DFT results

Crystal; Space group; Case; experimental value; Theory; Remark; Result
alpha-cristobalite-like CO2; P41212; (100) surface, 4.1 Å film; -; PBE; -; electron affinity 3.3 eV
NbOBrI; C2; atomically thin sheet, 2L; -; PBE+D3(BJ); -; "mean distance to the nearest neighbour 2.290 Å; height between the outermost atoms 11.16 Å; mean spacing of the layers 6.946 Å"
SrCaH4; Pmn21; O atom occupying a H lattice site (OH) (3-fold site), dopant: O, 6.25%; -; PBE; -; "lattice constant a 3.741 Å; lattice constant b 6.066 Å; lattice constant c 7.043 Å; mean distance from the doped site to its 3 nearest neighbours 2.387 Å; change in volume per atom -1.365 %"
Ge9Si; R3m; In atom occupying a Ge lattice site (InGe) (site 4 of 9), substituted fraction x = 1/36; -; LDA; -; substitution energy 0.8 eV
SnSiGe2; P-4m2; neutral missing Si atom (VSi), simulation box of 32 atoms; -; LDA; -; "mean outward shift of the defect site's first shell of neighbours -0.408 Å; largest shift of a host atom 0.451 Å"
Ga2AlAs2P; I-4m2; neutral As-on-Al antisite defect (AsAl), vs. pure elements, 30 atoms/cell; -; PBE; -; formation energy 2.3 eV
Ga2AlP3; P3m1; neutral missing Ga atom (VGa) (site 3 of 4), vs. pure elements, 48 atoms/cell; -; MS2; doubtful: it includes the strain energy of another functional's geometry; formation energy 4.4 eV
Zr2W2C3; R3m; -; -; r2SCAN; -; density of states within about 0.4 eV of the Fermi level 0.360 states/eV per atom
β-Ga2Se3(010) surface; -; 12.0 Å thick film; -; HSE06@PBE; -; ionization potential 6.0 eV
GaAlN2(11-20) surface; P3m1; 4.7 Å thick film; -; PBEsol; -; ionization potential 5.5 eV
BiSb3SeTe5; Cm; atomically thin sheet, 1L nanosheet; -; PBE+D3; doubtful: it includes the strain energy of another functional's geometry; formation energy -0.1 eV/atom
Mg2SnCdSe4; P4/mmm; Cl atom occupying a Se lattice site (ClSe) (next to 4 Cd and 2 Mg), dopant: Cl, 12.5%; -; PBEsol; -; "lattice constant a 4.024 Å; lattice constant c 11.27 Å; mean distance from the doped site to its 6 nearest neighbours 2.861 Å; change in volume per atom 0.921 %"
white tin (Sn); -; (100) slab, 17.8 Å thick film; Sn (I41/amd): mean surface energy = 0.685 J/m² (in Sn vapour, wire stretching); CHGNet 0.3.0 (machine-learned potential); -; surface energy 0.1 J/m2
CdHg5S5Se; P3m1; P substituting for S (site 3 of 5), 1 in 15; -; r2SCAN; -; calculated gap between filled and empty levels 0.000 eV
zinc-blende HgSe(110) surface; F-43m; 17.4 Å thick film; HgSe (F-43m): ionisation energy = 5.8 eV (photoelectric threshold); HSE06; -; ionization potential 5.8 eV
CaCuP(11-20) surface; P63/mmc; 4.0 Å thick film; -; PBEsol; -; surface energy 1.2 J/m2
WSiGe; Cmmm; (010) surface, 4.0 Å film; -; RPBE; doubtful: it includes the strain energy of another functional's geometry; surface energy 1.6 J/m2
In3GaTeSe3; Cm; atomically thin sheet, 1L nanosheet; -; optB88-vdW; -; calculated smallest direct gap 1.679 eV
rutile SnO2(100) surface; P42/mnm; 9.5 Å thick film; SnO2 (P42/mnm): band gap = 3.6 eV (n-type); PW91; -; calculated band gap 1.7 eV
In2AlN3; Cmc21; (100) surface, 5.1 Å film; -; PBE; -; ionization potential 4.8 eV
Cd2Mn3Te5; R3m; (11-20) surface, 6.8 Å film; -; PBEsol; not the ground state; magnetic moment 1.5 μB/atom
W; Im-3m; -; shear modulus = 160.2 GPa (295 K, Voigt-Reuss-Hill average of ultrasonic elastic constants), Young's modulus = 400 GPa (wire), C11 = 522.4 GPa (bcc, 298 K), C12 = 205 GPa (bcc), C44 = 151.4 GPa (single crystal); PBEsol; -; "density of states within about 0.4 eV of the Fermi level 0.471 states/eV per atom; shear modulus (Hill average) 157.0 GPa; Young's modulus (Hill average) 405.9 GPa; elastic constant C11 547.6 GPa; elastic constant C12 215.7 GPa; elastic constant C44 151.3 GPa"
ScInO3(0001) surface; R-3; 14.2 Å thick film; -; PBEsol; -; calculated smallest direct gap 3.130 eV
TiMoS4; P-6m2; As atom occupying a S lattice site (AsS) (next to 3 Mo), substituted fraction x = 1/16; -; PBE+D3(BJ); -; substitution energy 1.8 eV